Q: What does r2SCAN give for a neutral Si vacancy (3-fold site) in Sc3Si5 [P31m] (24-atom cell)?
A: The mean outward shift of the defect site's first shell of neighbours is -0.239 Å and the largest shift of a host atom is 0.276 Å.

Q: What does HSE12 give for ordered Zr₀.₅Ti₀.₅O₂ (100) [P4̄2₁m] (7.1 Å film)?
A: The electron affinity is 4.13 eV.

Task: estimate the r2SCAN result for the point defect Biᵢ⁰ in ZnBi₂O₆ [P3̄1m] (27-atom cell).
Answer: largest shift of a host atom 2.195 Å

Q: What does HSE06 give for SrMnF₆ (112̄0) [R3̄m] (7.1 Å film)?
A: The largest spin moment on one atom is 2.628 μB.

Task: estimate the PET-MAD-S 1.6 (machine-learned potential) result for Nb substituting for Sc in rock-salt ScN [Fm-3m] (1 in 16).
Answer: substitution energy 1.48 eV

Q: What does PBEsol give for a sheet of HfSTe (remark: doubtful)?
A: The work function is 4.97 eV.

Q: What does optB88-vdW give for a (110)-oriented slab of Zr₂MnRh (about 11 Å thick, with Ni for the outermost Mn)?
A: The density of states within about 0.2 eV of the Fermi level is 0.565 states/eV per atom.

Q: What does HSE06 give for the point defect V_C⁰ (site 2 of 4) in WSi₅C₆ [Pmm2] (48-atom cell)?
A: The density of states within about 0.4 eV of the Fermi level is 0.148 states/eV per atom.

Task: estimate the PET-OMat-S (machine-learned potential) result for the point defect Sc_Ti in ordered Hf₀.₅Ti₀.₅O₂ [Pnc2] (1 in 4).
Answer: substitution energy 1.04 eV

Q: What does PBEsol give for CoPt₃Ni₃ (010) [Imm2] (9.0 Å film)?
A: The mean distance to the nearest neighbour is 2.482 Å, the distance between the film's outermost nuclei is 7.308 Å and the shortest distance between two atoms is 2.322 Å.

Task: estimate the HSE12 result for Ba₂GaSnAs (010) [P2₁/m] (4.6 Å film) (remark: doubtful: it includes the strain energy of another functional's geometry).
Answer: surface energy 0.56 J/m²

Task: estimate the HSE06 result for ordered Mg₀.₂₅Zn₀.₇₅O (010) [P2₁/m] (7.5 Å film).
Answer: calculated band gap 1.77 eV
In the lab, Mg0.25Zn0.75O (alloy, P63mc) shows a band gap of 3.83 eV (film, optical absorption).

Q: What does PET-OMat-S (machine-learned potential) give for the point defect Al_Si (next to 2 C) in ordered Sn₀.₅Si₂Ge₁.₅C [Cm] (1 in 12)?
A: The substitution energy is -0.77 eV.

Task: estimate the r2SCAN result for the point defect Cl_I in SrFeO₆I [P312] (1 in 6) (remark: not the ground state).
Answer: net spin moment of the cell 30 μB and largest spin moment on one atom 4.049 μB

Q: What does SevenNet-0 (machine-learned potential) give for RuIr₂Co₂ (101̄1) [R3̄m] (9.1 Å film)?
A: The surface energy is 2.58 J/m².

Q: What does HSE06 give for the point defect V_Ge⁰ in La₃Ga₃Ge [Imm2] (35-atom cell)?
A: The density of states within about 0.4 eV of the Fermi level is 0.611 states/eV per atom.

Task: estimate the MACE-MPA-0 (machine-learned potential) result for the (010) surface of VWGeSi3 [Amm2] (6.8 Å film).
Answer: surface energy 1.63 J/m²

Task: estimate the HSE06 result for the point defect Ge_V in alpha-divanadium pentoxide (1 in 8) (remark: doubtful: it relaxed to a cell whose proportions differ from the given one's by over 8%).
Answer: calculated widest gap near the Fermi level 3.413 eV, calculated gap between filled and empty levels 3.413 eV, net spin moment of the cell 1 μB and largest spin moment on one atom 0.806 μB
In the lab, undoped V2O5 (orthorhombic, Pmmn) shows an optical gap of 2.2 eV (single crystal, optical absorption edge).

Task: estimate the HSE06 result for the (100) surface of Ti6MoCu [I4/mmm] (8.6 Å film).
Answer: work function 3.91 eV

Task: estimate the r2SCAN result for the point defect V_Ni⁰ (next to 8 Al, 4 Ni and 2 Ru) in Ti₂Ru₃Ni₂Al₃ [P4mm] (40-atom cell, from the pure elements).
Answer: formation energy 1.74 eV

Q: What does r2SCAN give for MgNb₂Ir₃ (110) [P4/mmm] (4.1 Å film)?
A: The work function is 4.25 eV.

Q: What does SevenNet-l3i5 (machine-learned potential) give for a neutral Ti vacancy in MgTiPt6 [P4/mmm] (32-atom cell, from the pure elements)?
A: The formation energy is 4.13 eV.

Q: What does r2SCAN give for Fe₈Sn [I4/mmm] (remark: doubtful: it relaxed to a cell whose proportions differ from the given one's by over 8%)?
A: The magnetic moment is 2.41 μB per atom.

Task: estimate the LDA result for the point defect Cl_S (site 1 of 3) in Cu₂CdSiS₄ [Pmn2₁] (1 in 16).
Answer: calculated widest gap near the Fermi level 0.764 eV and calculated gap between filled and empty levels 0.000 eV
As measured, undoped Cu2CdSiS4 (orthorhombic, Pmn21) has a band gap of 2.45 eV.

Task: estimate the MS1 result for the point defect Ag_Pd⁰ (next to 2 Ag and 10 Pd) in Pd₇Ag [Fm3̄m] (32-atom cell, Pd-rich) (remark: doubtful: it includes the strain energy of another functional's geometry).
Answer: formation energy -0.12 eV

Q: What does N12 give for the point defect Ni_Mn in MnB (manganese monoboride) [I4₁/amd] (1 in 16)?
A: The density of states within about 0.4 eV of the Fermi level is 0.713 states/eV per atom, the spin polarisation near the Fermi level is 20.69 %, the net spin moment of the cell is 24.94 μB and the largest spin moment on one atom is 1.795 μB.

Q: What does PBEsol give for TbNi₂P₂ (100) [I4/mmm] (5.7 Å film)?
A: The surface energy is 1.77 J/m².

Q: What does LDA give for ordered Bi₂S₁.₅Se₁.₅ (110) [Pmc2₁] (7.8 Å film) (remark: doubtful: it includes the strain energy of another functional's geometry)?
A: The surface energy is 0.48 J/m².

Task: estimate the HSE06 result for BaAg2Ga3 [P6/mmm].
Answer: density of states within about 0.4 eV of the Fermi level 0.339 states/eV per atom, shear modulus (Hill average) 31.04 GPa, Young's modulus (Hill average) 78.70 GPa, elastic constant C11 87.44 GPa, elastic constant C12 38.25 GPa and elastic constant C13 35.66 GPa

Task: estimate the r2SCAN result for Ca3MgO8 [R-3].
Answer: calculated band gap 3.80 eV

Task: estimate the PBEsol+DMFT result for the (100) surface of H2MnOCl2 [Pnma] (13.3 Å film).
Answer: largest lasting moment of a d shell in the paramagnet 4.881 μB and largest instantaneous moment of a d shell 4.893 μB

Task: estimate the PBEsol result for CuAgAu2Ga4O8 [C2/m].
Answer: formation energy -1.28 eV per atom